First-principles data

r2SCAN predicts that Au-197 Mossbauer data on orthorhombic La3Rh2Au2Ge4 (Immm, #71) has a ΔEQ(Au) of 3.84 mm/s, an electric field gradient Vzz at Au of 36.1 ×10²¹ V/m² and an asymmetry parameter of the electric field gradient at Au of 0.15.

r2SCAN+U gives tetragonal iron cobaltite (P4122, #91) an atomic volume of 10.1 Å³ per atom.

r2SCAN+rVV10 and r2SCAN gives tetragonal AgCuAl2Te4 (I-4, #82) a m_pol (holes) of 0.57 m_e.

r2SCAN predicts that tetragonal BaV2As2 (I4/mmm, #139) has a Néel temperature of 421 K, a mean-field ordering temperature of 723 K, a magnon bandwidth of 273 meV and a maximum spin-wave velocity of 96 km/s.

r2SCAN gives monoclinic Ba6IrAg2Au (P21/c, #14) an electric field gradient Vzz at Ir of 1.65 ×10²¹ V/m², an asymmetry parameter of the electric field gradient at Ir of 0.80, an Ir quadrupolar coupling constant CQ (absolute value) of 32.6 MHz and a position of the highest-frequency peak in the iridium NQR spectrum of 17.9 MHz.

r2SCAN with spin–orbit coupling gives monoclinic RuRhPt6 (C2/m, #12) a m_orb(Ru) for M ∥ b of 0.105 μ_B, a m_orb(Rh) for M ∥ b of 0.043 μ_B, an orbital moment of Ru with magnetisation in the [0.15 0 1] direction of 0.100 μ_B and an orbital moment of Rh with magnetisation in the [0.15 0 1] direction of 0.050 μ_B.

r2SCAN with spin–orbit coupling gives orthorhombic V6MoMn5 (Immm, #71) a MCA constant of 0.023 MJ/m³ and a magnetocrystalline energy of 0.0021 meV per magnetic atom.

DD-RSH-CAM gives Sb-site Te in monoclinic Sr2Sb2O2Se3 (C2/m, #12) (remark: By its imaginary polar vibration the perfect crystal would distort at 0 K, and these numbers are for the undistorted form) a (+1/−1) transition level above the valence band of 0.46 eV and a (+1/−1) transition level below the conduction band of 0.77 eV.

r2SCAN predicts that monoclinic Ca2MnIr2 (C2/c, #15) has an electric field gradient Vzz at Ir of -20.8 ×10²¹ V/m², an asymmetry parameter of the electric field gradient at Ir of 0.43, an Ir quadrupolar coupling constant CQ (absolute value) of 411 MHz and a position of the highest-frequency peak in the iridium NQR spectrum of 212 MHz.

r2SCAN predicts that La8CoIr2 (C2/m) has an Ir quadrupolar coupling constant CQ (absolute value) of 678 MHz and a position of the highest-frequency peak in the iridium NQR spectrum of 340 MHz.

r2SCAN with HSE06 band edges predicts that O on N's site in ZnGa3ON3 (P1) (site 1a at 0.15 0.33 0.44, in equilibrium with the phases into which the crystal would decompose) has an E_form (EF at midgap) of -0.48 eV.

evGW0 gives wakefieldite (yttrium orthovanadate) (at the r²SCAN equilibrium geometry) a theoretical smallest direct gap of 5.46 eV. Experiment gives YVO4 (I41/amd) a band gap of 3.8 eV (zircon, single crystal, optical absorption and reflectance).